GeSi$_8$C in No. 160 by DFT (r2SCAN) -> bulk elastic modulus 101 GPa
C$_{18}$H$_{16}$Cl$_2$N$_4$Pd in No. 2 by HSE06+D3 -> cell volume per atom 10.6 Å³/atom [experiment: volume 10.83 Å³/atom (293 K, diffraction)]
Rb$_2$AuCuSe$_2$ in No. 12 by SG4 -> directional harmonic mean hole mass ⟨1/m$_h$*⟩⁻¹ 0.393 m₀, Hill shear modulus 6.67 GPa, Hill-averaged Young's modulus 17.41 GPa, Voigt-Reuss-Hill Poisson ratio ν$_{VRH}$ 0.305, longitudinal sound speed in the polycrystalline material 2.231 km/s
In2Cu3SnSb3 in Cm, -3% uniaxial strain along [010] by DFT (r2SCAN) -> cell volume per atom 22.4 Å³/atom
TaW$_3$S$_4$Se$_4$ in No. 44 by rVV10 -> cell volume per atom 20.4 Å³/atom
ZrTiSe4 in P2/m by r2SCAN+rVV10 -> unit-cell parameter a 6.122 Å, b 3.679 Å, length of lattice vector c 6.375 Å, density 5.262 g/cm³, mean NN distance 2.595 Å, conventional unit cell angle β 90.05 degrees
ordered Cd$_{0.25}$Zn$_{0.75}$Se in No. 115 by PBEsol+U -> theoretical E$_{gap}$ 0.98 eV [experiment: Cd0.25Zn0.75Se (alloy, F-43m): band gap 2.46 eV (film, 15 K, photoluminescence)]
BaSc$_2$Se$_4$O$_{12}$ in No. 2 by MACE-MPA-0 (machine-learned potential) -> frequency of the lowest Γ-point optical mode (negative values denote imaginary frequencies) 40.49 cm^-1
VRhAu in No. 107 by DFT (PBEsol) -> cell volume per atom 14.6 Å³/atom
Li$_2$SrGeSe$_4$ in No. 121 by DFT (PBEsol) -> m$_e$* 0.36 m₀
Zr2NiAu in Pmc21 by optB88-vdW (remark: doubtful: it includes the strain energy of another functional's geometry) -> formation enthalpy -0.47 eV atom⁻¹
Mn$_2$Ru$_5$RhGa$_4$ in No. 8, (010) biaxial strain, ε$_∥$ = +3%, ε$_⊥$ = 0 by DFT (r2SCAN) (remark: not the ground state) -> average DOS within approximately ±0.4 eV of the Fermi level 0.644 states/eV per atom, spin polarization P close to the Fermi level 36.55 %, maximum atom-resolved spin moment 3.650 Bohr magnetons, E(ε) − E(0) 33.55 meV per atom, mean in-plane stress (negative in compression) 12.29 GPa
YCuSi in No. 194 by DFT (LDA) -> average DOS within approximately ±0.2 eV of the Fermi level 0.432 states/eV per atom
Sr$_3$Cd$_2$P$_4$ in No. 12 by DFT (PBEsol) -> density 4.703 g/cm³, mean NN distance 2.678 Å, unit-cell parameter a 15.86 Å, b 4.305 Å, length of lattice vector c 6.829 Å, conventional unit cell angle β 112.1 degrees
SiGe$_4$C$_3$ in No. 121, under biaxial strain of +3% in the (100) plane by LDA+SOC -> theoretical E$_{gap}$ 0.23 eV
K2HgSnSe4 in I-42m by DFT (PBEsol) -> C13 9.19 GPa, C33 62.33 GPa, C44 8.17 GPa, Voigt-Reuss-Hill Poisson ratio ν$_{VRH}$ 0.274, longitudinal sound speed in the polycrystalline material 2.667 km/s, polycrystalline transverse sound velocity 1.489 km/s
Cr3Ir in Pm-3n by AM05 -> cell volume per atom 12.1 Å³/atom [experiment: volume 12.71 Å³/atom (diffraction)]
GeI3 in R-3, +3% biaxial strain in the (10-10) plane, other dimensions held by HSE06+D3 -> theoretical direct gap E$_g$,dir 3.040 eV, E(ε) − E(0) 1.706 meV per atom, mean in-plane stress (negative in compression) 0.200 GPa
HMnOI in Cmc21 by PBEsol+U -> net magnetic moment μ 0.00 μB/atom
β′-molybdenum(VI) oxide, pressure: 1.5 GPa by hybrid DFT (HSE06) -> theoretical E$_{gap}$ 2.98 eV [experiment: MoO3 (orthorhombic alpha-MoO3, Pnma) at ambient pressure: band gap 3.2 eV]
CoAg$_7$ in No. 225 by rVV10 (remark: not the ground state) -> formation enthalpy 0.17 eV atom⁻¹
KGaC$_2$O$_6$ in No. 148 by MACE-MPA-0+D3(BJ) (machine-learned potential) -> cell volume per atom 12.1 Å³/atom
Nb$_3$WSi$_2$C$_6$ in No. 156 by DFT (PBEsol) -> average DOS within approximately ±0.4 eV of the Fermi level 0.444 states/eV per atom
CdZn$_2$STe$_2$ in No. 21, under biaxial strain of +1% in the (001) plane by DFT (PBEsol) -> average DOS within approximately ±0.2 eV of the Fermi level 0.021 states/eV per atom, E(ε) − E(0) 1.189 meV per atom, mean in-plane stress (negative in compression) 0.783 GPa
VCrFe$_4$Pt$_{18}$ in No. 139 by DFT (r2SCAN) (remark: not the ground state) -> theoretical E$_{gap}$ 0.00 eV
Sr3V2O8 in R-3m, +3% biaxial strain in the (0001) plane by DFT (PBEsol) (remark: doubtful) -> directional harmonic mean hole mass ⟨1/m$_h$*⟩⁻¹ 2.191 m₀
UCoGa$_5$ in No. 123, under biaxial strain of +0.5% in the (001) plane by PET-MAD-S 1.6 (machine-learned potential) -> cell volume per atom 16.7 Å³/atom [experiment: unstrained UCoGa5 (P4/mmm): volume 17.21 Å³/atom (diffraction)]
Hg$_4$ZnSeTe$_4$ in No. 8 by MS-PBEl (remark: doubtful: it includes the strain energy of another functional's geometry) -> formation enthalpy -0.26 eV atom⁻¹
hexagonal FeGe in P6/mmm, +2.4% uniaxial strain along [11-20] by DFT (LDA) -> net magnetic moment μ 0.58 μB/atom [experiment: unstrained FeGe (cubic B20, P213): saturation moment per atom 0.5 μB]
Sb2Au2Sn in P3m1 by RPA@r2SCAN -> formation enthalpy 0.09 eV atom⁻¹
ZnN$_2$O$_6$ in No. 205, -2.4% axial strain along [110] at fixed cross-section by DFT (PBEsol) -> directional harmonic mean hole mass ⟨1/m$_h$*⟩⁻¹ 3.328 m₀, E(ε) − E(0) 2.124 meV per atom, σ (uniaxial, tension positive) -1.750 GPa
Sc2RhCu in Fm-3m by vdW-DF3-opt1 -> cell volume per atom 16.4 Å³/atom